Formula & Space group & Case & measured & Method & Result \\
\hline
HfTiTe4 & P-1 & - & - & r2SCAN+D3(BJ) & density 7.044 g/cm³; mean distance to the nearest neighbour 2.802 Å; lattice constant a 9.463 Å; lattice constant b 9.467 Å; lattice constant c 10.22 Å \\
Co₄PtNi₄ & I4/mmm, tetragonal & uniaxial [100] strain of -2.4% & - & r²SCAN & volume 11 Å³/atom \\
VPtSe₂Te₂ & Cm, monoclinic & uud state & - & HSE06+D3(BJ) & density of states within about 0.4 eV of the Fermi level 0.203 states/eV per atom; spin polarisation near the Fermi level 3.61 %; largest spin moment on one atom 1.284 μB; energy relative to the parallel start 34.08 meV per V atom \\
Y2NiZnO6 & R-3 & on the lattice of Y2PdZnO6 & - & DD-RSH-CAM & computed smallest direct gap 3.358 eV \\
Sr₄Ni₃P & Pmm2, orthorhombic & - & - & r²SCAN & density of states within about 0.2 eV of the Fermi level 0.507 states/eV per atom \\
Ga₅Al₃N₄As₄ & R3m, rhombohedral & - & - & SevenNet-0 (machine-learned potential) & lowest optical phonon at the zone centre (negative if imaginary) 28.38 cm⁻¹ \\
coesite (SiO₂) & - & - & volume = 11.38 Å³/atom (diffraction) & PET-MAD-S 1.6+D3(BJ) (machine-learned potential) & volume 11 Å³/atom \\
NaTlIn₂Cl₄ & P2/m, monoclinic & - & - & PET-OMat-S (machine-learned potential) & shear modulus (Hill average) 7.51 GPa; Young's modulus (Hill average) 20.00 GPa; Poisson's ratio (Hill average) 0.332; longitudinal speed of sound in a polycrystal 2.751 km/s; transverse speed of sound in a polycrystal 1.379 km/s; elastic Debye temperature 145.8 K \\
W₂CoAl₃ & R3̄m, rhombohedral & +3% (0001) biaxial strain, out-of-plane dimension fixed & - & GGA-PBEsol & density of states within about 0.2 eV of the Fermi level 0.319 states/eV per atom; energy relative to the unstrained cell 33.47 meV/atom; mean in-plane stress, positive in tension 12.41 GPa \\
MoWB4 & R-3m & R-3m order with 14% unlike pairs & - & GGA-PBEsol & volume 9 Å³/atom \\
Be₂Ge₂PSbAs₂ & P1, triclinic & P1 ordering, 58% unlike pairs & - & r²SCAN & formation energy -0.2 eV/atom \\
Fe₃CoPdMn & P3m1, trigonal & external pressure of 5 GPa & - & r²SCAN & density of states within about 0.2 eV of the Fermi level 0.601 states/eV per atom; spin polarisation near the Fermi level -58.29 %; largest spin moment on one atom 3.620 μB \\